Calculated properties

With non-SCC DFTB (tight binding), we obtain for α-cristobalite SiO2 (space group P4_12_12, tetragonal) a volume of 13.5 Å³/atom. Measurements on it find a volume of 14.11 Å³/atom (10 K, diffraction).

Calculations on In2GaAl2Sb5 (space group Cm, monoclinic) (-3% biaxial strain in the (001) plane) with PET-MAD-S 1.6 (machine-learned potential) yield a volume of 30.4 Å³/atom.

With MACE-MPA-0 (machine-learned potential), we obtain for I2O5 (space group P21/c) a volume of 16.8 Å³/atom.

Calculations on Au2Pb (space group Fd-3m) with DFT-PBE yield a volume of 22.2 Å³/atom. When it is measured, the volume is 20.75 Å³/atom (diffraction).

With WC, we obtain for GeSnO4 (space group P-4m2, tetragonal) a volume of 10.6 Å³/atom.

Calculations on WMo3N4 (space group P-6m2, hexagonal) (+1% uniaxial strain along [1-100]) with DFT (LDA) yield a volume of 9.8 Å³/atom.

Calculations on CsCl-type TmCd (space group Pm-3m, cubic) with MACE-MPA-0 (machine-learned potential) yield a volume of 25.3 Å³/atom. Experiment gives it a volume of 24.21 Å³/atom (diffraction).

With PBE+D3(BJ), we obtain for HfSnS2Se2 (space group P2/m, monoclinic) (-1.5% biaxial strain in the (100) plane) a volume of 23.4 Å³/atom.

Calculations on CoAl (space group R-3m, rhombohedral) with DFT-PBEsol yield a volume of 12.0 Å³/atom.

Calculations on LaAgAl3 (space group I4mm, tetragonal) with AM05 yield a volume of 20.7 Å³/atom.

Calculations on CeCdCuO4 (space group I4mm, tetragonal) with DFT (r2SCAN) yield a volume of 12.5 Å³/atom.

Calculations on stannite Cu2ZnGeSe4 (space group I-42m) with DFT-PBEsol yield a volume of 21.5 Å³/atom. As measured, it has a volume of 21.73 Å³/atom (diffraction).

Calculations on ThCr2Si2-type LaPd2As2 with DFT-PBEsol yield a volume of 19.1 Å³/atom.

Calculations on cubic HfB with DFT (LDA) yield a volume of 13.5 Å³/atom.

With GFN1-xTB (tight binding), we obtain for TaMo3S6Se2 (space group Pm) a volume of 17.9 Å³/atom.

With PET-OMat-S (machine-learned potential), we obtain for Si2GeC (space group Cm) a volume of 15.4 Å³/atom.

With SevenNet-l3i5 (machine-learned potential), we obtain for beta-Y2Si2O7 (space group C2/m, monoclinic) (-1% biaxial strain in the (100) plane) a volume of 13.3 Å³/atom. In experiments on unstrained Y2Si2O7 (C2/m), the volume is 12.92 Å³/atom (280 K, diffraction).

Calculations on BeCd2HgTe4 (space group Pmm2, orthorhombic) with DFT (LDA) yield a volume of 30.0 Å³/atom.

Calculations on CoPt2NiAl4 (space group Pm) with DFT-PBEsol yield a volume of 13.1 Å³/atom.

Calculations on ZnAg3 (space group P6_3/mmc, hexagonal) with SevenNet-l3i5 (machine-learned potential) yield a volume of 17.2 Å³/atom.

Calculations on KBiHf2O6 (space group Fm-3m, cubic) with MACE-MPA-0 (machine-learned potential) yield a volume of 14.0 Å³/atom.

Calculations on face-centered cubic Pt with DFT-PBEsol yield a volume of 15.1 Å³/atom. Experimentally, it has a volume of 15.08 Å³/atom (diffraction).

Calculations on Pd2Ni2SiGe3 (space group Pm, monoclinic) with SevenNet-l3i5 (machine-learned potential) yield a volume of 14.9 Å³/atom.

With DFT (r2SCAN), we obtain for Li2RhGaO4 (space group P-3m1, trigonal) a volume of 11.4 Å³/atom.